DFT results

PdPtGe2 (Pmc2_1) | r²SCAN | DOS(EF) 0.272 states/eV per atom
molybdenum | PBE | DOS(EF) 0.603 states/eV per atom | Fermi velocity averaged over the Fermi surface 7.951 10⁵ m/s | Hill-averaged shear modulus GH 120.2 GPa | Young's modulus (Voigt–Reuss–Hill average) 312.4 GPa | elastic stiffness constant C11 462.5 GPa | elastic stiffness constant C12 157.7 GPa; vs observed: shear modulus 117 GPa (297 K), Young's modulus 325 GPa (bcc), C11 460 GPa (bcc), C12 163 GPa (body-centered cubic, quoted earlier experiment)
LiBiTe2 (R3m), same cell size and shape as LiInTe2 | PBE | DOS(EF) 0.102 states/eV per atom
Pb2HfNbO6 (P4/mmm), pressurized to 9 GPa | revPBE | DOS(EF) 0.406 states/eV per atom
layered LiTiO2, -1.6% strain applied along the [1-100] axis | PBEsol | DOS(EF) 0.360 states/eV per atom | Fermi velocity averaged over the Fermi surface 4.670 10⁵ m/s | E_strain 2.270 meV per atom | uniaxial stress (+ tensile, − compressive) -4.891 GPa
MgFeO2 (R-3m) | PBEsol | DOS(EF) 0.440 states/eV per atom | Fermi velocity averaged over the Fermi surface 2.465 10⁵ m/s | spin polarization ratio near the Fermi energy -100 % | maximum spin magnetic moment on a single atom 3.390 μ_B
Heusler MgNi2In (Fm-3m) | PBEsol | DOS(EF) 0.580 states/eV per atom | Fermi velocity averaged over the Fermi surface 5.990 10⁵ m/s
SrSc2NbO6 (R32), at 1.5 GPa | PBE | DOS(EF) 0.635 states/eV per atom
strontium digallide (P6/mmm), same cell size and shape as CaGa2 | PBE | DOS(EF) 0.471 states/eV per atom | Fermi velocity averaged over the Fermi surface 6.432 10⁵ m/s
SnReS2Se2 (P3m1), under uniaxial strain of -3% in the [11-20] direction, other dimensions fixed | PBE+D3(BJ) | DOS(EF) 0.534 states/eV per atom | E_strain 6.865 meV per atom | uniaxial stress (+ tensile, − compressive) -3.532 GPa
WC-type NbN (P-6m2) | optB88-vdW | DOS(EF) 0.112 states/eV per atom
WMoO4 (Cmmm) | LDA | DOS(EF) 0.295 states/eV per atom
WTaGeSi3 (P4mm), +6.75% shear deformation between [100] and [001] | PBEsol | DOS(EF) 0.227 states/eV per atom | E_strain 40.20 meV per atom | shear stress component 13.31 GPa
iridium(IV) selenide (P-3m1), under biaxial strain of +2.4% in the (0001) plane | SCAN | DOS(EF) 0.613 states/eV per atom | Fermi velocity averaged over the Fermi surface 4.196 10⁵ m/s
RuNiAl2 (P4/mmm), +3.6% uniaxial strain along [001], other dimensions held | LAK | DOS(EF) 0.358 states/eV per atom | Fermi velocity averaged over the Fermi surface 5.096 10⁵ m/s
titanium(III) nitride, pressurized to 3 GPa | LDA | DOS(EF) 0.390 states/eV per atom | Fermi velocity averaged over the Fermi surface 7.580 10⁵ m/s